DFT results

We ran PET-OMAD-S+D3(BJ) (machine-learned potential) on BeCl2 (beryllium chloride) (P-3m1, no. 164) and found that its ΔHf is -1.32 eV atom⁻¹. In experiments on BeCl2 (phase not stated), the formation enthalpy is -468.6 kJ/mol (298 K).

We ran GFN1-xTB (tight binding) on SnSi4Ge5 (I-4m2, no. 119) and found that its stiffness matrix element C33 is 105.3 GPa, its stiffness matrix element C44 is 39.23 GPa, its isotropic Poisson ratio (VRH) is 0.304, its HV (empirical estimate) is 5.038 GPa, its longitudinal wave speed cL in a polycrystal is 5.361 km s⁻¹ and its polycrystalline transverse sound velocity is 2.847 km s⁻¹.

When Ca2ZrVO6 (P-1, no. 2) is calculated with PBE+U, the highest spin moment of any atom is 0.990 μ_B.

When orthorhombic copper(II) selenide (biaxially strained by -1.6% in the (001) plane) is calculated with PET-OMAD-S (machine-learned potential), the V/N is 18.5 Å3/atom. When unstrained CuSe (P63/mmc) is measured, the volume is 19.31 Å³/atom (diffraction).

We ran GFN1-xTB (tight binding) on WMoS6 (Amm2, no. 38) (biaxially strained by +4.5% in the (001) plane) (remark: doubtful: it relaxed to a cell whose proportions differ from the given one's by over 8%) and found that its V/N is 21.9 Å3/atom.

When Pb2TeSeO6 (Pm) (-2% uniaxial strain along [010]) is calculated with PBEsol, the longest O bond length in the first coordination shell is 1.898 angstrom and the average lateral strain is 0.554 %.

We ran PBEsol on Gd2CuS4 (I4/mmm, no. 139) and found that its lattice parameter a is 4.334 angstrom, its c lattice constant is 14.65 angstrom, its calculated density is 6.109 g/cm³ and its mean nearest-neighbour (NN) spacing is 2.460 angstrom.

We ran HSE06@PBE on MgZn3O4 (I-42m) (-1.5% biaxial strain in the (001) plane) and found that its calculated direct gap Eg,dir is 2.983 eV. When Mg0.25Zn0.75O (alloy, wurtzite, P63mc) is measured, the band gap is 3.8 eV (film, 300 K, optical absorption).

When Mg3Cd5Te8 (Pm, no. 6) is calculated with PET-MAD-S 1.6+D3(BJ) (machine-learned potential), the V/N is 33.9 Å3/atom.

We ran PBE+D3(BJ) on AlB5As6 (P-6m2, no. 187) and found that its calculated density is 3.846 g/cm³, its mean nearest-neighbour (NN) spacing is 2.034 angstrom, its lattice parameter a is 3.523 angstrom, its c lattice constant is 21.30 angstrom and its avg. NN distance at the As site (3 neighbors) is 2.034 angstrom.

When Y2Zr3Al3 (Amm2, no. 38) is calculated with SevenNet-0 (machine-learned potential) (remark: without LO-TO splitting), the top zone-centre optical mode is 278 cm-1.

We ran PET-OMAD-S+D3(BJ) (machine-learned potential) on α-cristobalite-type carbon dioxide (at 9 GPa) and found that its V/N is 7.0 Å3/atom. Experiment gives CO2 (Pa-3) at ambient pressure a volume of 14.82 Å³/atom (150 K, diffraction).

When Hg3ZnTe4 (P-4m2) (+2.4% biaxial strain in the (001) plane) is calculated with PET-OMAD-S (machine-learned potential) (remark: without LO-TO splitting), the top zone-centre optical mode is 164 cm-1.

When Au10SnBi (C2, no. 5) (+0.8% [100] uniaxial strain) is calculated with PBEsol, the density of states within about 0.4 eV of the Fermi energy is 0.308 states/eV per atom.

We ran PBEsol on Y5AlP6 (P-6m2, no. 187) and found that its V/N is 26.0 Å3/atom.

We ran GFN1-xTB (tight binding) on HfSi3C4 (P3m1) and found that its calculated direct gap Eg,dir is 1.386 eV.

We ran PBE on SnGeO4 (Pmn21, no. 31) and found that its electron effective mass is 0.17 m_0.

When LaSc4InN6 (C2/m, no. 12) is calculated with PBE (remark: doubtful: it includes the strain energy of another functional's geometry), the ΔHf is -1.32 eV atom⁻¹.

When Co3Sn2 (R-3m) (+4.5% biaxial strain in the (0001) plane) is calculated with SevenNet-0 (machine-learned potential), the V/N is 16.2 Å3/atom.

We ran PBEsol on RuNiAl4 (R-3m, no. 166) and found that its density of states within about 0.2 eV of the Fermi energy is 0.549 states/eV per atom.

When MgGe2TiTe5 (P3m1, no. 156) is calculated with LDA (remark: doubtful: it includes the strain energy of another functional's geometry), the ΔHf is -0.34 eV atom⁻¹.

When ZrWO5 (I4mm, no. 107) is calculated with PBE, the V/N is 19.9 Å3/atom.

When cadmium chromium sulfide thiospinel is calculated with PBEsol+U, the highest spin moment of any atom is 2.940 μ_B. As measured, it has an ordered moment of 3 μB (normal cubic spinel, single crystal, for Cr, 2 K, SQUID magnetometry).

When HfPtS4 (P2/m, no. 10) (biaxially strained by +3% in the (100) plane) is calculated with HSE06@PBE, the calculated direct gap Eg,dir is 1.762 eV.

We ran vdW-DF-C09 on LiMo3S6 (P-3m1, no. 164) and found that its ΔHf is -1.06 eV atom⁻¹.

When cubic CsGeI3 (Pm-3m) is calculated with HSE06@PBE, the calculated band-gap energy is 1.20 eV. Measurements on CsGeI3 (phase not stated) find a band gap of 1.63 eV (direct).

When L10 PtZn (P4/mmm) (-1% biaxial strain in the (001) plane) is calculated with LDA (remark: without LO-TO splitting), the top zone-centre optical mode is 216 cm-1.

We ran vdW-DF-C09 on B2 MgAg (biaxially strained by +1.5% in the (111) plane) (remark: without LO-TO splitting) and found that its top zone-centre optical mode is 230 cm-1.

We ran LDA on VOF (vanadium(III) oxyfluoride) (P21/c, no. 14) and found that its density of states within about 0.4 eV of the Fermi energy is 0.487 states/eV per atom, its spin polarization around the Fermi energy is 85.38 %, its highest spin moment of any atom is 1.884 μ_B and its ΔE relative to R-3 is -40.73 meV atom⁻¹.

When γ-gallium selenide (R3m, no. 160) (biaxially strained by +1% in the (0001) plane) is calculated with PBEsol, the calculated direct gap Eg,dir is 0.440 eV. In the lab, unstrained GaSe (R3m) shows a band gap of 2.1 eV (Photoluminescence).

When ZnGeN2 (zinc germanium nitride) (P-6m2, no. 187) (using the ZnSiN2 cell parameters) is calculated with r2SCAN, the density of states within about 0.2 eV of the Fermi energy is 0.263 states/eV per atom and the ⟨vF⟩ is 4.400 10⁵ m/s.

When CdZnO2 (P4/mmm, no. 123) is calculated with MACE-MPA-0 (machine-learned potential), the V/N is 12.1 Å3/atom.